Computed values

formula & symmetry & case & expt. & method & theoretical bandgap energy [eV] \\
\hline
TiZnAl & P-6m2 & on the lattice of TiZnGa & - & HSEsol & 0.00 \\
trigonal ReHf2S3Te3 & P3m1, No. 156 & - & - & HSE06 & 0.00 \\
yttrium oxide sulfide (Y$_{2}$O$_{2}$S) & C2/c & at the lattice parameters of Bi$_{2}$O$_{2}$S & unstrained Y2O2S (P-3m1): band gap = 4.6 eV & HSE06 & 3.15 \\
barium aluminum oxide (BaAl$_{2}$O$_{4}$) & Ama2 & - & BaAl2O4 (P63): band gap = 5.8 eV (approximate) & GLLB-SC & 7.66 \\